When silicon incorporated on the arsenic sublattice (SiAs) in K2Ca2PAs (P4mm) (1 out of 4) is calculated with PET-OMat-S+D3(BJ) (machine-learned potential), the substitutional energy is 2.73 eV.
When Ca5AuZn4 (P4/mmm) is calculated with PBEsol+SOC, the incompressibility is 40 GPa.
When the (11-20) surface of UV2O6 (P-31m) (9.9 Å film) is calculated with PBEsol (remark: doubtful), the density of electronic states g(E) within roughly 0.2 eV on either side of the Fermi level is 0.795 states/eV per atom and the spin polarization near EF is 99.03 %.
We ran HSE06 on selenium incorporated on the bromine sublattice (SeBr) in Li2TlSbBr6 (R-3) (1 out of 18) and found that its calculated widest DOS gap near the Fermi level EF is 2.695 eV and its calculated energy gap between occupied and unoccupied states is 0.000 eV.
When cobalt incorporated on the vanadium sublattice (Co(V)) in L12 VRh3 (1 out of 8) is calculated with PBEsol, the substitutional energy is 1.94 eV.
We ran r²SCAN on titanium incorporated on the vanadium sublattice (Ti(V)) in NiV2S4 (P-1) (1 out of 10) and found that its density of electronic states g(E) within roughly 0.4 eV on either side of the Fermi level is 0.676 states/eV per atom.
We ran r²SCAN on a (110) slab of ScTaCo2Bi2 (Pmn21) (7.7 Å thick film) and found that its surface energy is 1.76 J/m².
When a (110) slab of SrAuAg (Pnma) (7.9 Å thick film) is calculated with r²SCAN, the surface energy is 0.84 J/m².
We ran PBEsol on nickel incorporated on the chromium sublattice (NiCr) in cubic spinel CuCr2O4 (12.5% Ni substitution) and found that its density of electronic states g(E) within roughly 0.4 eV on either side of the Fermi level is 0.566 states/eV per atom, its spin polarization near EF is 93.85 %, its total spin magnetic moment of the cell is 18 μB and its highest spin moment of any atom is 2.274 μB.
When NaBi2NbO6 (P21/c) is calculated with MACE-MPA-0 (machine-learned potential), the volume per atom is 14.3 Å³/atom.
We ran PBEsol on Hf2TaTiO8 (C222) and found that its formation energy per atom is -3.28 eV/atom.
When Fe3B2 (P4/mbm) is calculated with PBEsol, the incompressibility is 258 GPa.
We ran HSE06 on K3RbCd2Cl4Br4 (Amm2) and found that its volumetric mass density is 3.206 g/cc, its average nearest-neighbor distance ⟨dNN⟩ is 2.862 angstrom, its cell length a is 7.442 angstrom, its lattice constant b is 7.441 angstrom, its unit cell dimension c is 16.63 angstrom and its Rb–neighbour distance averaged over the 9 closest atoms is 3.594 angstrom.
We ran PBEsol on a (010) slab of double perovskite Sr2ScNbO6 (P21/c) (5.7 Å thick film) and found that its electron affinity (EA) is 1.71 eV.
We ran PBEsol+SOC on the (001) surface of Co2Pt (I41/amd) (5.5 Å film) (remark: doubtful) and found that its total magnetic moment per atom is 1.40 Bohr magnetons per atom.
When LaGa2Al4 (Cmmm) is calculated with HSE06, the density of electronic states g(E) within roughly 0.2 eV on either side of the Fermi level is 0.457 states/eV per atom.
We ran HSE06 on the (100) surface of Sc6CN2 (C2/m) (13.7 Å film) and found that its vacuum work function is 2.49 eV.
When Sc4Y4As4Bi3Sb (R3m) is calculated with r²SCAN, the calculated band gap is 0.00 eV.
When a (110) slab of CuGeP2 (I-42d) (5.6 Å thick film) is calculated with r²SCAN+D3(BJ), the density of electronic states g(E) within roughly 0.2 eV on either side of the Fermi level is 0.618 states/eV per atom.
When bismuth incorporated on the sulfur sublattice (BiS) in GdSF (P4/nmm) (1 out of 8) is calculated with HSE06, the calculated widest DOS gap near the Fermi level EF is 0.454 eV, the calculated energy gap between occupied and unoccupied states is 0.340 eV, the total spin magnetic moment of the cell is 57 μB and the highest spin moment of any atom is 6.948 μB. When undoped GdSF (P4/nmm) is measured, the band gap is 2.53 eV (optical absorption edge).
We ran PBEsol on a (100) slab of IrZn8 (I4/mmm) (12.2 Å thick film) and found that its vacuum work function is 4.04 eV.
When the (110) surface of Co2PtCu2 (Immm) (8.4 Å film) is calculated with MACE-MPA-0 (machine-learned potential), the surface energy is 1.52 J/m².
We ran r²SCAN on a (101) slab of La2Hf2O5Se2 (I4/mmm) (12.0 Å thick film) and found that its surface energy is 0.98 J/m².
We ran vdW-DF-C09 on Mo substituting for Ag in AgC2N3 (Pnma) (1 in 8) (remark: doubtful: it includes the strain energy of another functional's geometry) and found that its substitutional energy is 2.42 eV.